ceria (CeO2) | DFT (r2SCAN) | ε∞: 6.93 | frequency of the lowest-lying optic mode at the zone centre: 267 1/cm | highest phonon frequency at Γ with the non-analytical term correction: 542 1/cm | average frequency of the IR-active modes: 267 1/cm [experimental value: electronic permittivity = 5.31 (single crystal, transmissivity and reflectivity)]
LiMnTiO4 (P4322) | HSE06, on the structure from r2SCAN | ε∞: 4.34
Y2MnFeO6 (P2_1/c, #14) | HSE06, on the structure from r2SCAN+U | ε∞: 4.99
Ba3ZnO4 (R-3c, #167) | hybrid DFT (HSE06) | ε∞: 3.74 | frequency of the lowest-lying optic mode at the zone centre: 54 1/cm | highest phonon frequency at Γ with the non-analytical term correction: 595 1/cm
MgSn2O5 (Cmcm, #63) | r2SCANh | ε∞: 3.36 | frequency of the lowest-lying optic mode at the zone centre: 88 1/cm | highest phonon frequency at Γ with the non-analytical term correction: 782 1/cm
GdVO4 (I4_1/amd, #141) | HSE06, on the structure from r2SCAN+U | ε∞: 3.83
LiMnVF6 (P321, #150) | HSE06, on the structure from r2SCAN+U | ε∞: 2.35
Rb3Nb(O2)4 (I-42m, #121) | r2SCANh | ε∞: 2.60 | frequency of the lowest-lying optic mode at the zone centre: 42 1/cm | highest phonon frequency at Γ with the non-analytical term correction: 941 1/cm
Mg2CdZn2Te5 (I-4m2, #119) | DFT (r2SCAN) | ε∞: 6.47
K2Ta4O11 (R-3c, #167) | r2SCANh | ε∞: 4.61 | frequency of the lowest-lying optic mode at the zone centre: 64 1/cm | highest phonon frequency at Γ with the non-analytical term correction: 915 1/cm
KNa2GdBr6 (R3, #146) | HSE06, on the structure from r2SCAN+rVV10 | ε∞: 2.83
ilmenite-type MgMnO3 | HSE06, on the structure from r2SCAN+U | ε∞: 4.97
Mg2CoTa2O8 (C2/c, #15) | HSE06, on the structure from r2SCAN | ε∞: 3.90
double perovskite Y2NiMnO6 | HSE06, on the structure from r2SCAN+U | ε∞: 5.29
KCaSiO3(OH) (P2_1, #4) | r2SCANh | ε∞: 2.61 | frequency of the lowest-lying optic mode at the zone centre: 93 1/cm | highest phonon frequency at Γ with the non-analytical term correction: 2863 1/cm
Cd3PI3 (Pm) | r2SCANh | ε∞: 4.87 | frequency of the lowest-lying optic mode at the zone centre: 24 1/cm | highest phonon frequency at Γ with the non-analytical term correction: 354 1/cm
ZrSn2O6 (P-31m) | DFT (r2SCAN) | ε∞: 4.33 | frequency of the lowest-lying optic mode at the zone centre: 106 1/cm | highest phonon frequency at Γ with the non-analytical term correction: 714 1/cm | average frequency of the IR-active modes: 266 1/cm
Tb2MgTiO6 (P2_1/c, #14) | r2SCANh | ε∞: 4.30 | frequency of the lowest-lying optic mode at the zone centre: 86 1/cm | highest phonon frequency at Γ with the non-analytical term correction: 718 1/cm
ScP3O9 (Cc, #9) | DFT (r2SCAN) | ε∞: 2.63 | frequency of the lowest-lying optic mode at the zone centre: 54 1/cm | highest phonon frequency at Γ with the non-analytical term correction: 1336 1/cm | average frequency of the IR-active modes: 353 1/cm
CrTaO4 (I41md) | HSE06, on the structure from r2SCAN+rVV10 | ε∞: 4.95
Ba4Ce2In2O11 (Pm) | r2SCANh | ε∞: 4.23 | frequency of the lowest-lying optic mode at the zone centre: 34 1/cm | highest phonon frequency at Γ with the non-analytical term correction: 715 1/cm
HfSnO4 (P2/c, #13) | DFT (r2SCAN) | ε∞: 4.23 | frequency of the lowest-lying optic mode at the zone centre: 117 1/cm | highest phonon frequency at Γ with the non-analytical term correction: 761 1/cm | average frequency of the IR-active modes: 259 1/cm | smallest principal static dielectric constant: 14.8
weberite-type La3TaO7 | hybrid DFT (HSE06) | ε∞: 4.18 | frequency of the lowest-lying optic mode at the zone centre: -52 1/cm | highest phonon frequency at Γ with the non-analytical term correction: 861 1/cm
Gd2SiO5 (P21/c) | HSE06, on the structure from r2SCAN | ε∞: 3.47